DFT results

compound & symmetry & system & functional & remark & result & measured \\
\hline
Lu$_{3}$B$_{5}$O$_{12}$ & #53 & small electron polaron & r2SCAN & - & self-trapping energy E$_{ST}$ 0.30 eV; trap level below the conduction band edge 1.17 eV; strain energy of the distorted lattice 0.87 eV & - \\
FeMoTe$_{2}$ & #156 & - & r2SCAN+rVV10 & - & energy of exfoliation 24.0 meV/Å^2; E$_{exfoliation}$ 80 meV per atom; ΔV$_{vac}$ across the monolayer 0.10 eV & - \\
NpH$_{2}$ (neptunium dihydride) & #225 & (100) surface plane, terminated by 2 H, with Np beneath and, on the other side, Np-terminated, with 2 H beneath & r2SCAN & - & mean surface energy γ 1.54 J m-2; directionally averaged mean tensile surface stress f 1.5 N/m & - \\
Mn$_{4}$B$_{2}$S$_{6}$O$_{25}$ & #147 & (10$\bar{1}$1) surface plane, terminated by O (out of MnO$_{3}$), with half a layer of O, S, MnO$_{2}$ (out of MnO$_{3}$) and O beneath & r2SCAN+U & - & surface energy γ 0.4 J m-2 & - \\
Rb3Sb2Br9 & P-3m1 & (10-10) surface, ending in RbBr over 2 Br and, on the other side, ending in 2 Br over RbSbBr, 2 Br and RbSbBr & r2SCAN+rVV10 & - & directionally averaged mean tensile surface stress f 0.1 N/m & - \\
WTe1.5Se0.5 & P63/mmc & random alloy & HSE06 & - & computed E$_{g}$^SOC 1.13 eV; computed direct gap E$_{g}$^dir 1.48 eV; computed bandgap bowing coefficient b 0.23 eV & - \\
Ba$_{3}$ThSe$_{5}$S$_{2}$ & #44 & H interstitial & HSE06 & - & (−1/+1) thermodynamic transition level above the valence band edge 0.93 eV; (−1/+1) thermodynamic transition level below the conduction band edge 1.55 eV & - \\
Zn$_{2}$Ge$_{3}$O$_{8}$ & #212 & (100) surface plane, terminated by half a layer of Zn, with Ge$_{3}$O$_{8}$, 2 Zn, Ge$_{3}$O$_{8}$, 2 Zn, Ge$_{3}$O$_{8}$, 2 Zn and Ge$_{3}$O$_{8}$ beneath, from the bulk band edges & HSE06 & - & valence band maximum below the vacuum level 8.4 eV & - \\
MgBeSn$_{2}$As$_{4}$ & #82 & C substitutional on As & HSE06 & - & (−1/0) thermodynamic transition level above the valence band edge 0.04 eV; (−1/0) thermodynamic transition level below the conduction band edge 1.23 eV & - \\
4H-silicon carbide & - & Cl substitutional on C adjacent to a Ti substitutional on Si & r2SCAN & - & (+2/+3) thermodynamic transition level above the valence band edge 1.31 eV; (+1/+2) thermodynamic transition level above the valence band edge 1.76 eV; (0/+1) thermodynamic transition level above the valence band edge 2.24 eV; (−1/0) thermodynamic transition level above the valence band edge 2.54 eV & - \\
rutile SnO2 & P42/mnm & In on Sn's site next to Zn on Sn's site & r2SCAN & - & (−3/−2) thermodynamic transition level above the valence band edge 1.19 eV & - \\
Ba3Sc4O9 & R-3 & (0001) surface, ending in Sc over 3 O, from the bulk band edges & HSE06 & - & EA -2.2 eV & - \\
Li4TaNb3O12 & R3 & Li on Nb's site, site 3a at 0 0 0.11 & r2SCAN with HSE06 band edges & further charges may be stable & (0/+1) thermodynamic transition level above the valence band edge 1.82 eV; (0/+1) thermodynamic transition level below the conduction band edge 3.22 eV; (−4/0) thermodynamic transition level above the valence band edge 2.02 eV; (−4/0) thermodynamic transition level below the conduction band edge 3.01 eV & - \\
Ba$_{3}$Al$_{2}$As$_{4}$ & #62 & (011) surface plane, Ba-terminated, with As beneath & r2SCAN+rVV10 & - & surface energy γ 0.8 J m-2 & - \\
BaTe$_{2}$ (barium ditelluride) & #140 & I substitutional on Te, in the growth that favours it most & r2SCAN+rVV10 with HSE06 band edges & - & formation energy in the +1 charge state with the Fermi level at the valence band maximum 1.08 eV; formation energy in the 0 charge state with the Fermi level at the valence band maximum 1.23 eV; formation energy in the -1 charge state with the Fermi level at the valence band maximum 1.80 eV & - \\
V$_{2}$P$_{4}$S$_{13}$ & #2 & - & HSE06 & - & computed monolayer band gap 2.44 eV & - \\
CaPtSi & Pnma & (001) surface, ending in Ca over Pt & r2SCAN & - & out-of-plane displacement of outer calcium atoms (positive away from the slab centre) 0.06 Å & - \\
corundum-type Mg$_{4}$Ta$_{2}$O$_{9}$ & - & W substitutional on Ta & r2SCAN with HSE06 band edges & - & number of unpaired electrons per defect of charge +1 0.00; number of unpaired electrons per defect of charge 0 1; number of unpaired electrons per defect of charge -1 0.00; number of unpaired electrons per defect of charge -2 1 & - \\
Mg$_{6}$TiO$_{8}$ & #225 & O vacancy, site 24e at 0.23 0 0 & DD-RSH-CAM & further charges may be stable & (+1/+2) thermodynamic transition level above the valence band edge 4.23 eV; (+1/+2) thermodynamic transition level below the conduction band edge 3.53 eV; (0/+1) thermodynamic transition level above the valence band edge 5.21 eV; (0/+1) thermodynamic transition level below the conduction band edge 2.55 eV & - \\
Cu$_{2}$O (cuprous oxide) & #141 & (112) surface plane, Cu-terminated, with O beneath, from the bulk band edges & r2SCAN & - & EA 5.2 eV & Cu2O (Pn-3m): electron affinity = 3.1 eV (approximate value) \\
PrCrTeO6 & P-31c & (10-10) surface plane, top layer Cr (out of CrTe), then a half-occupied layer of O, a half-occupied layer of O, Te (out of CrTe) and Pr2O4 & r2SCAN+U & 4f levels left out & height of occupied surface states above the valence-band maximum (VBM) 0.14 eV; depth of empty surface states below the conduction band minimum 0.90 eV; mean in-plane tensile surface stress -0.2 N/m & - \\
ordered Sb$_{2}$Se$_{1.5}$S$_{1.5}$ & #26 & H interstitial, in the growth that favours it most & r2SCAN+rVV10 with HSE06 band edges & - & E$_{form}$ (E$_{F}$ at midgap) 0.77 eV & - \\
L12 FePt3 & Pm-3m & dilute Sn solute & r2SCAN & it replaces Fe & solution enthalpy at the solid solubility limit 0.26 eV; volume change 6.9 Å³ per solute atom & - \\
Ba2CaAl2As4 & C2/m & Al on Ca's site & r2SCAN+rVV10 with HSE06 band edges & - & (0/+1) thermodynamic transition level above the valence band edge 0.82 eV; (0/+1) thermodynamic transition level below the conduction band edge 0.02 eV & - \\
Mn (manganese) & #213 & (110) surface plane, terminated by half a layer of Mn, with Mn beneath & r2SCAN & - & mean in-plane tensile surface stress 0.3 N/m & - \\
ScAsS$_{3}$ & #62 & S self-interstitial, in the growth that favours it most & r2SCAN+rVV10 with HSE06 band edges & further charges may be stable & formation energy in the +4 charge state with the Fermi level at the valence band maximum -0.13 eV; formation energy in the +3 charge state with the Fermi level at the valence band maximum -0.25 eV; formation energy in the +2 charge state with the Fermi level at the valence band maximum -0.38 eV; formation energy in the +1 charge state with the Fermi level at the valence band maximum 0.45 eV; formation energy in the 0 charge state with the Fermi level at the valence band maximum 1.17 eV; formation energy in the -1 charge state with the Fermi level at the valence band maximum 3.54 eV & - \\
thallium(I) nitrate-III & #62 & (100) surface plane, terminated by 2 O, with N beneath, from the bulk band edges & HSE06 & - & valence band maximum below the vacuum level 7.6 eV & - \\
ThRhSn & #189 & (11$\bar{2}$1) surface plane, terminated by 2 Rh, with 2 Th beneath & r2SCAN & - & electron work function 3.4 eV & - \\
trirutile Ta$_{2}$VO$_{6}$ & - & - & r2SCAN+U & - & average volume per atom 12 Å3/atom & volume = 11.05 Å³/atom (diffraction) \\
švenekite (calcium dihydrogen arsenate) & - & (1$\bar{1}$0) surface plane, H-terminated, with O beneath, from the bulk band edges & HSE06 & - & valence band maximum below the vacuum level 8.6 eV & - \\
Sr9Sn3O2 & P-3m1 & (0001) surface, ending in Sr3Sn over O, Sr3Sn and O, from the bulk band edges & HSE06 & - & EA 3.1 eV & - \\
ZnBeTe2 & Pmn21 & Te vacancy, site 2a at 0 0.86 0.23, in the growth that favours it most & r2SCAN+rVV10 with HSE06 band edges & further charges may be stable & formation energy in the +2 charge state with the Fermi level at the valence band maximum 1.39 eV; formation energy in the +1 charge state with the Fermi level at the valence band maximum 2.42 eV; formation energy in the 0 charge state with the Fermi level at the valence band maximum 2.66 eV; formation energy in the -1 charge state with the Fermi level at the valence band maximum 4.28 eV; formation energy in the -2 charge state with the Fermi level at the valence band maximum 5.78 eV & - \\